1. rhombohedral Li<sub>6</sub>CuCrF<sub>12</sub> (No. 148): r2SCAN largest local magnetic moment (spin contribution) 2.830 μB
2. orthorhombic MgCoO<sub>2</sub> (No. 47): PBE magnetic moment 0.00 μ_B/atom
3. orthorhombic Ga<sub>3</sub>Al<sub>2</sub>Sb<sub>2</sub>As<sub>3</sub> (No. 44): PET-MAD-S 1.6 (machine-learned potential) (remark: without LO-TO splitting) highest optical phonon frequency at Γ 359 1/cm
4. trigonal In<sub>2</sub>Al<sub>4</sub>N<sub>5</sub>As (No. 156): rev-vdW-DF2 ρ<sub>calc</sub> 4.767 g/cc, average nearest-neighbour interatomic distance 2.001 Å, unit-cell parameter a 3.170 Å, unit-cell parameter c 19.31 Å, mean first-shell distance ⟨R⟩ for the As site 2.546 Å
5. tetragonal Na<sub>2</sub>Zn (No. 140): MACE-MPA-0 (machine-learned potential) (remark: doubtful: it relaxed to a cell whose proportions differ from the given one's by over 8%) atomic volume 27.2 A^3/atom
6. anatase IrO2 (I41/amd): PBE DOS near E<sub>F</sub> (about ±0.2 eV) 0.592 states/eV per atom
7. monoclinic TaNb<sub>2</sub>VO<sub>10</sub> (No. 6): r2SCAN+D3(BJ) E<sub>f</sub> -2.81 eV atom⁻¹
8. cubic Eu<sub>2</sub>HgCd (No. 225): PBE mean magnitude of the group velocity on the Fermi surface 2.410 10⁵ m/s, largest local magnetic moment (spin contribution) 6.591 μB
9. SnHfO3 (R-3), +3% biaxial strain in the (0001) plane: rev-vdW-DF2 atomic volume 17.6 A^3/atom
10. olivine Mg<sub>2</sub>SiO<sub>4</sub>, ε = +1.5% along [100], all other strain components zero: HSE06@PBE calculated VBM–CBM gap 6.65 eV [experiment: unstrained Mg2SiO4 (forsterite, Pnma): band gap 7.8 eV]
11. monoclinic GaAlAs<sub>2</sub> (No. 8): PBEsol minimum first-shell coordination distance d<sub>min</sub> of Al 2.456 Å, longest Al–neighbour distance in the first coordination sphere 2.469 Å
12. rhombohedral Mg<sub>2</sub>SnGeO<sub>6</sub> (No. 146): rigid-ion Morse (force field) atomic volume 10.4 A^3/atom
13. pyrite-type PtSb2 (Pa-3): LDA atomic volume 22.1 A^3/atom [experiment: volume 22.28 Å³/atom (diffraction)]
14. LuScZr2O7 (Imma): MACE-MPA-0 (machine-learned potential) atomic volume 12.7 A^3/atom
15. NbW2CN2 (C2), +1.5% shear strain between [100] and [010]: PET-OMat-S (machine-learned potential) energy relative to the unstrained structure 1.572 meV/atom, σ<sub>shear</sub> 3.145 GPa
16. monoclinic Li<sub>6</sub>TiV<sub>2</sub>F<sub>18</sub> (No. 5): PBE+U magnetic moment 0.07 μ_B/atom
17. cubic CuF (No. 216): r2SCAN DOS near E<sub>F</sub> (about ±0.2 eV) 1.331 states/eV per atom, mean magnitude of the group velocity on the Fermi surface 0.869 10⁵ m/s, energy per atom referenced to the I4/mmm structure 82.23 meV/atom
18. Pb2ZrRuO6 (Fm-3m): MACE-MPA-0 (machine-learned potential) atomic volume 13.8 A^3/atom
19. AgAuSn8 (C222): SevenNet-0 (machine-learned potential) (remark: doubtful: it relaxed to a cell whose proportions differ from the given one's by over 8%) min. optical phonon freq. at Γ (imag. as negative) 18.21 1/cm
20. triclinic Ta<sub>4</sub>O<sub>5</sub>S<sub>5</sub> (No. 2): PBEsol E<sub>f</sub> -1.59 eV atom⁻¹
21. VSnSe4 (P2/m): LDA DOS near E<sub>F</sub> (about ±0.4 eV) 0.631 states/eV per atom, largest local magnetic moment (spin contribution) 0.847 μB
22. tetragonal Zn<sub>3</sub>PbSn<sub>2</sub>P<sub>6</sub> (No. 115), (100)-plane biaxial strain: -1.2%: PBE unit-cell parameter c 16.89 Å, ρ<sub>calc</sub> 4.916 g/cc, average nearest-neighbour interatomic distance 2.428 Å, minimum first-shell coordination distance d<sub>min</sub> of Pb 2.608 Å, longest Pb–neighbour distance in the first coordination sphere 2.618 Å, strain perpendicular to the (100) plane 0.726 %
23. Ga2AlSbAs2 (I-4m2): GW (G0W0@PBEsol) calculated VBM–CBM gap 1.02 eV
24. hexagonal MoWS<sub>4</sub> (No. 187), (0001)-plane biaxial strain: +1%: optB88-vdW min. optical phonon freq. at Γ (imag. as negative) 28.41 1/cm
25. cubic CsPbBr3 (Pm-3m), -3% uniaxial strain along [110]: r2SCAN hole effective mass (harmonic mean over directions) 0.171 mₑ, energy relative to the unstrained structure 2.059 meV/atom, stress along the uniaxial loading direction (positive for tension) -0.506 GPa [experiment: unstrained CsPbBr3 (Pnma): hole mass 0.24 m_e (single crystal, angle-resolved photoelectron spectroscopy)]
26. sinoite (Si<sub>2</sub>N<sub>2</sub>O), ε = +2% along [100], all other strain components zero: PBE calculated minimum direct band gap 4.682 eV
27. zinc-blende PbTe: B3PW91 calculated VBM–CBM gap 0.80 eV [experiment: PbTe (rock salt, Fm-3m): band gap 0.19 eV (4 K, earlier experiment)]
28. hexagonal HgZnSe<sub>2</sub> (No. 186): r2SCAN atomic volume 26.0 A^3/atom
29. monoclinic BaN<sub>2</sub> (No. 15), under uniaxial strain of -1.2% in the [100] direction: PET-OMat-S (machine-learned potential) energy relative to the unstrained structure 0.233 meV/atom, stress along the uniaxial loading direction (positive for tension) -0.335 GPa
30. hexagonal LiGaSe<sub>2</sub> (No. 187): LAK DOS near E<sub>F</sub> (about ±0.2 eV) 0.474 states/eV per atom
31. trigonal Sc<sub>2</sub>Ge<sub>2</sub>Te<sub>5</sub> (No. 164): rev-vdW-DF2 hole effective mass (harmonic mean over directions) 0.672 mₑ
32. tetragonal GaAl<sub>2</sub>BN<sub>4</sub> (No. 121): PBE atomic volume 9.5 A^3/atom